First-principles data

K2Li2PuS4 (No. 12) / r2SCAN meta-GGA / maximum spin moment within an atomic sphere 4.02 Bohr magnetons
CaMn2Bi2 (No. 11) / r2SCAN meta-GGA / maximum spin moment within an atomic sphere 4.36 Bohr magnetons [lab value: CaMn2Bi2 (trigonal CaAl2Si2-type, P-3m1): ordered moment = 3.85 μB (for Mn, neutron diffraction)]
Rb5Co2O4 (No. 2) / r2SCAN meta-GGA / maximum spin moment within an atomic sphere 2.14 Bohr magnetons
FeCu2Al3 (Cmmm) / r2SCAN meta-GGA / maximum spin moment within an atomic sphere 1.53 Bohr magnetons